{"formula": "Ca4Al6WO16", "sg": "I-43m, No. 217", "xc": "B3LYP", "shear modulus (isotropic average) [GPa]": 38.2, "E_iso [GPa]": 99.9, "isotropic Poisson's ratio": 0.309, "elastic stiffness c11 [GPa]": 115, "elastic stiffness c12 [GPa]": 72.9, "elastic stiffness c13 [GPa]": 72.9}
{"formula": "β-LiGaO2", "xc": "DFT-LDA", "shear modulus (isotropic average) [GPa]": 49.0, "E_iso [GPa]": 126, "isotropic Poisson's ratio": 0.290, "elastic stiffness c11 [GPa]": 184, "elastic stiffness c12 [GPa]": 78.6, "elastic stiffness c13 [GPa]": 63.0}
{"formula": "ReB4", "sg": "P6_3/mmc, No. 194", "xc": "HSEsol", "shear modulus (isotropic average) [GPa]": 262, "E_iso [GPa]": 626, "isotropic Poisson's ratio": 0.196, "elastic stiffness c11 [GPa]": 641, "elastic stiffness c12 [GPa]": 141, "elastic stiffness c13 [GPa]": 124}
{"formula": "hcp Sc", "sg": "P6_3/mmc, No. 194", "xc": "BEEF-vdW", "shear modulus (isotropic average) [GPa]": 29.9, "E_iso [GPa]": 75.5, "isotropic Poisson's ratio": 0.263, "elastic stiffness c11 [GPa]": 94.0, "elastic stiffness c12 [GPa]": 35.4, "elastic stiffness c13 [GPa]": 35.8, "experimental value": "shear modulus 30.6 GPa (single crystal, Hill average of measured single-crystal constants), Young's modulus 75.2 GPa (α, hcp, 300 K), Poisson's ratio 0.279 (α), C11 99.3 GPa (hcp, single crystal, 298 K), C12 44.8 GPa (single crystal, 300 K), C13 29.4 GPa (single crystal)"}
{"formula": "Tb3Fe5O12", "sg": "Ia-3d, No. 230", "xc": "r2SCAN+D3", "shear modulus (isotropic average) [GPa]": 76.8, "E_iso [GPa]": 201, "isotropic Poisson's ratio": 0.305, "elastic stiffness c11 [GPa]": 277, "elastic stiffness c12 [GPa]": 118, "elastic stiffness c13 [GPa]": 118}
{"formula": "hcp Cd", "sg": "P6_3/mmc, No. 194", "xc": "RPBE", "shear modulus (isotropic average) [GPa]": 8.56, "E_iso [GPa]": 23.5, "isotropic Poisson's ratio": 0.374, "elastic stiffness c11 [GPa]": 54.8, "elastic stiffness c12 [GPa]": 35.8, "elastic stiffness c13 [GPa]": 23.4, "experimental value": "shear modulus 24.5 GPa (hcp (Mg type)), Young's modulus 49.9 GPa (polycrystal, 291 K, cast, static or longitudinal vibrations), Poisson's ratio 0.3 (polycrystal, 295 K), C11 115.8 GPa (single crystal, 298 K), C12 39.5 GPa (single crystal, 300 K), C13 40.6 GPa (hcp, single crystal)"}
{"formula": "post-perovskite CaPtO3", "xc": "MS2", "shear modulus (isotropic average) [GPa]": 77.9, "E_iso [GPa]": 202, "isotropic Poisson's ratio": 0.296, "elastic stiffness c11 [GPa]": 362, "elastic stiffness c12 [GPa]": 98.2, "elastic stiffness c13 [GPa]": 66.6}
{"formula": "dhcp La", "sg": "P63/mmc", "xc": "DFT (PBEsol)", "shear modulus (isotropic average) [GPa]": 18.3, "E_iso [GPa]": 45.0, "isotropic Poisson's ratio": 0.225, "elastic stiffness c11 [GPa]": 54.6, "elastic stiffness c12 [GPa]": 18.8, "elastic stiffness c13 [GPa]": 9.6, "experimental value": "shear modulus 14.9 GPa (dhcp), Young's modulus 38.4 GPa (hcp), Poisson's ratio 0.28 (polycrystal, 295 K)"}
{"formula": "KPb2Cl5", "sg": "P2_1/c, No. 14", "xc": "rev-vdW-DF2", "remark": "it relaxed far from the starting structure", "shear modulus (isotropic average) [GPa]": 12.2, "E_iso [GPa]": 31.8, "isotropic Poisson's ratio": 0.300, "elastic stiffness c11 [GPa]": 45.0, "elastic stiffness c12 [GPa]": 21.3, "elastic stiffness c13 [GPa]": 21.8, "experimental value": "shear modulus 11.1 GPa (G55, approximate), Young's modulus 29.9 GPa (E1, approximate)"}
{"formula": "AuIn2", "sg": "Fm-3m, No. 225", "xc": "r2SCAN0", "shear modulus (isotropic average) [GPa]": 26.1, "E_iso [GPa]": 70.2, "isotropic Poisson's ratio": 0.342, "elastic stiffness c11 [GPa]": 101, "elastic stiffness c12 [GPa]": 60.3, "elastic stiffness c13 [GPa]": 60.3}
{"formula": "rutile MnF2", "sg": "P4_2/mnm, No. 136", "xc": "optB88-vdW", "shear modulus (isotropic average) [GPa]": 26.7, "E_iso [GPa]": 73.0, "isotropic Poisson's ratio": 0.367, "elastic stiffness c11 [GPa]": 103, "elastic stiffness c12 [GPa]": 85.0, "elastic stiffness c13 [GPa]": 74.9, "experimental value": "shear modulus 31.65 GPa (rutile, 300 K, Hill average of single-crystal constants, pulse ultrasonic), Poisson's ratio 0.341 (rutile, 300 K, Hill average of single-crystal constants, pulse ultrasonic), C11 105 GPa (single crystal, 200 K, ultrasonic velocity), C12 79.7 GPa (295 K, average of earlier room-temperature measurements), C13 70.9 GPa (295 K, average of earlier room-temperature measurements)"}
{"formula": "α-Cr2O3", "xc": "LAK", "shear modulus (isotropic average) [GPa]": 125, "E_iso [GPa]": 316, "isotropic Poisson's ratio": 0.269, "elastic stiffness c11 [GPa]": 378, "elastic stiffness c12 [GPa]": 144, "elastic stiffness c13 [GPa]": 163, "experimental value": "shear modulus 123.2 GPa (eskolaite, single crystal, 298 K, isotropic average), Young's modulus 314 GPa (experimental value quoted through Pina et al.), Poisson's ratio 0.266 (isotropic average of measured elastic constants), C11 374 GPa (single crystal), C12 148 GPa (single crystal), C13 175 GPa (eskolaite, 298 K)"}
{"formula": "alpha-Mg2SiO4", "xc": "B3LYP", "shear modulus (isotropic average) [GPa]": 77.6, "E_iso [GPa]": 193, "isotropic Poisson's ratio": 0.243, "elastic stiffness c11 [GPa]": 195, "elastic stiffness c12 [GPa]": 70.0, "elastic stiffness c13 [GPa]": 61.4, "experimental value": "shear modulus 81 GPa (olivine, 298 K), Young's modulus 198 GPa (296 K, from the bulk modulus and Poisson's ratio measured by Chung), Poisson's ratio 0.247 (forsterite, polycrystal, 298 K, nonporous synthetic aggregate)"}
{"formula": "pyrite-type NiS2", "xc": "HSE06 hybrid DFT", "shear modulus (isotropic average) [GPa]": 66.8, "E_iso [GPa]": 160, "isotropic Poisson's ratio": 0.197, "elastic stiffness c11 [GPa]": 178, "elastic stiffness c12 [GPa]": 42.9, "elastic stiffness c13 [GPa]": 42.9}
{"formula": "C14 Laves phase TiCr2", "xc": "MS2", "shear modulus (isotropic average) [GPa]": 69.0, "E_iso [GPa]": 187, "isotropic Poisson's ratio": 0.356, "elastic stiffness c11 [GPa]": 335, "elastic stiffness c12 [GPa]": 156, "elastic stiffness c13 [GPa]": 161}
{"formula": "half-Heusler NbFeSb", "xc": "r2SCAN+D4", "shear modulus (isotropic average) [GPa]": 90.8, "E_iso [GPa]": 234, "isotropic Poisson's ratio": 0.287, "elastic stiffness c11 [GPa]": 348, "elastic stiffness c12 [GPa]": 99.5, "elastic stiffness c13 [GPa]": 99.5}
{"formula": "half-Heusler HfCoSb", "xc": "MS2", "shear modulus (isotropic average) [GPa]": 92.8, "E_iso [GPa]": 232, "isotropic Poisson's ratio": 0.252, "elastic stiffness c11 [GPa]": 306, "elastic stiffness c12 [GPa]": 81.0, "elastic stiffness c13 [GPa]": 81.0, "experimental value": "Young's modulus 192 GPa (sound velocities)"}
{"formula": "monoclinic Cu2GeS3", "xc": "vdW-DF3-opt2", "shear modulus (isotropic average) [GPa]": 32.8, "E_iso [GPa]": 86.2, "isotropic Poisson's ratio": 0.314, "elastic stiffness c11 [GPa]": 134, "elastic stiffness c12 [GPa]": 54.2, "elastic stiffness c13 [GPa]": 46.6}
{"formula": "HgTe", "sg": "F-43m, No. 216", "xc": "vdW-DF3-opt2", "shear modulus (isotropic average) [GPa]": 12.0, "E_iso [GPa]": 32.7, "isotropic Poisson's ratio": 0.358, "elastic stiffness c11 [GPa]": 47.1, "elastic stiffness c12 [GPa]": 34.0, "elastic stiffness c13 [GPa]": 34.0, "experimental value": "shear modulus 14.6 GPa (290 K, Hill average from single-crystal stiffnesses), Young's modulus 39.4 GPa (290 K, Hill average from single-crystal stiffnesses), Poisson's ratio 0.35 (290 K, Hill average from single-crystal stiffnesses), C11 54.8 GPa (zincblende, 290 K), C12 38.1 GPa (zincblende, 290 K)"}
{"formula": "V2GeC MAX phase", "xc": "r2SCAN meta-GGA", "shear modulus (isotropic average) [GPa]": 108, "E_iso [GPa]": 273, "isotropic Poisson's ratio": 0.268, "elastic stiffness c11 [GPa]": 301, "elastic stiffness c12 [GPa]": 132, "elastic stiffness c13 [GPa]": 148}
{"formula": "Zr2InC MAX phase", "sg": "P63/mmc", "xc": "PBE0", "shear modulus (isotropic average) [GPa]": 92.3, "E_iso [GPa]": 224, "isotropic Poisson's ratio": 0.214, "elastic stiffness c11 [GPa]": 275, "elastic stiffness c12 [GPa]": 71.4, "elastic stiffness c13 [GPa]": 60.5}
{"formula": "KF", "sg": "Fm-3m, No. 225", "xc": "MS2", "shear modulus (isotropic average) [GPa]": 18.2, "E_iso [GPa]": 46.4, "isotropic Poisson's ratio": 0.271, "elastic stiffness c11 [GPa]": 72.1, "elastic stiffness c12 [GPa]": 14.6, "elastic stiffness c13 [GPa]": 14.6, "experimental value": "shear modulus 16.4 GPa, Young's modulus 41 GPa, Poisson's ratio 0.28, C11 64.9 GPa (cubic, single crystal, 295 K), C12 15.2 GPa (single crystal, 300 K)"}
{"formula": "PbFCl-type BaClF", "xc": "RPBE", "shear modulus (isotropic average) [GPa]": 14.7, "E_iso [GPa]": 38.4, "isotropic Poisson's ratio": 0.307, "elastic stiffness c11 [GPa]": 56.2, "elastic stiffness c12 [GPa]": 18.2, "elastic stiffness c13 [GPa]": 25.9, "experimental value": "C11 71.9 GPa (sound velocities), C12 28.2 GPa (sound velocities), C13 31.9 GPa (sound velocities)"}
{"formula": "B2 MgAg", "sg": "Pm-3m", "xc": "LAK", "shear modulus (isotropic average) [GPa]": 27.2, "E_iso [GPa]": 70.5, "isotropic Poisson's ratio": 0.296, "elastic stiffness c11 [GPa]": 74.1, "elastic stiffness c12 [GPa]": 49.4, "elastic stiffness c13 [GPa]": 49.4, "experimental value": "C11 83.8 GPa (beta', single crystal, 300 K), C12 56 GPa (B2, single crystal, 298 K)"}